First-principles data

rock-salt GeSe (Fm-3m) was studied in DFT (r2SCAN), where its crystal density equals 5.713 g/cc, its average nearest-neighbor distance equals 2.803 Å, its lattice parameter along the a axis equals 5.607 Å and its mean distance d_avg of the 6 nearest atoms from the Se site equals 2.803 Å. Measurements on it find a = 5.73 Å (high-temperature cubic B1). Measurements on GeSe (Pnma) find a density of 5.6 g/cm³.

MgSnZn4O6 (No. 156) was studied in DFT-PBE, where its crystal density equals 5.197 g/cc, its average nearest-neighbor distance equals 2.025 Å, its lattice parameter along the a axis equals 3.324 Å, its unit-cell edge length c equals 16.72 Å and its mean distance d_avg of the 4 nearest atoms from the Sn site equals 2.343 Å.

Within DFT-PBEsol, W3Zr5Si6Ge2 (No. 25) is found to have a crystal density of 8.176 g/cc, an average nearest-neighbor distance of 2.627 Å, a lattice parameter along the a axis of 3.449 Å, a unit-cell edge length b of 7.853 Å, a unit-cell edge length c of 9.908 Å and a mean distance d_avg of the 12 nearest atoms from the Zr site of 2.955 Å.

Within PBE+D3(BJ), AlB5P6 (No. 38) is found to have a crystal density of 2.263 g/cc, an average nearest-neighbor distance of 1.882 Å, a lattice parameter along the a axis of 6.826 Å, a unit-cell edge length b of 3.279 Å, a unit-cell edge length c of 17.50 Å and an average distance from the P site to its first coordination shell of 1.879 Å.

ordered Ge1.5Sn1.5N4 (No. 6) was studied in DFT-PBEsol, where its crystal density equals 5.648 g/cc, its average nearest-neighbor distance equals 1.899 Å, its lattice parameter along the a axis equals 8.402 Å, its unit-cell edge length b equals 3.251 Å, its unit-cell edge length c equals 8.434 Å and its conventional-cell β equals 118.9 degrees.

Within rev-vdW-DF2, SnSSe (No. 164) is found to have a crystal density of 5.163 g/cc, an average nearest-neighbor distance of 2.654 Å, a lattice parameter along the a axis of 3.774 Å and a mean distance d_avg of the 6 nearest atoms from the Sn site of 2.670 Å. As measured, SnSSe (P-3m1) has a = 3.708 Å (hexagonal, single crystal, first of two samples).

ordered W0.5Mo1.5NiPt (No. 25) was studied in DFT-PBEsol, where its crystal density equals 14.55 g/cc, its average nearest-neighbor distance equals 2.667 Å, its lattice parameter along the a axis equals 4.344 Å, its unit-cell edge length b equals 5.356 Å, its unit-cell edge length c equals 4.804 Å and its mean distance d_avg of the 12 nearest atoms from the Ni site equals 2.696 Å.

Within DFT-PBEsol, CoPt2Ni (No. 65) (remark: not the ground state) is found to have a crystal density of 16.44 g/cc, an average nearest-neighbor distance of 2.604 Å, a lattice parameter along the a axis of 5.351 Å, a unit-cell edge length b of 7.150 Å, a unit-cell edge length c of 2.681 Å and a mean distance d_avg of the 12 nearest atoms from the Co site of 2.629 Å.

Within DFT-PBE, ordered Zr0.75Ti0.25O2 (No. 21) is found to have a crystal density of 4.488 g/cc, an average nearest-neighbor distance of 2.026 Å, a lattice parameter along the a axis of 5.612 Å, a unit-cell edge length b of 10.55 Å, a unit-cell edge length c of 5.621 Å and a mean distance d_avg of the 6 nearest atoms from the Zr site of 2.103 Å.

PbC3O8 (No. 71) was studied in DFT-PBEsol, where its crystal density equals 4.666 g/cc, its average nearest-neighbor distance equals 1.505 Å, its lattice parameter along the a axis equals 5.867 Å, its unit-cell edge length b equals 6.093 Å, its unit-cell edge length c equals 7.391 Å and its average distance from the C site to its first coordination shell equals 1.716 Å.

CsCl-type LaHg (Pm-3m) was studied in DFT-PBEsol, where its crystal density equals 9.977 g/cc, its average nearest-neighbor distance equals 3.323 Å, its lattice parameter along the a axis equals 3.837 Å and its mean distance d_avg of the 8 nearest atoms from the Hg site equals 3.323 Å. Experimentally, it has a = 3.837 Å.

Within DFT-PBEsol, La3YFe4O12 (Im-3m) is found to have a crystal density of 7.028 g/cc, an average nearest-neighbor distance of 2.050 Å, a lattice parameter along the a axis of 7.578 Å and a mean distance d_avg of the 6 nearest atoms from the Fe site of 1.895 Å.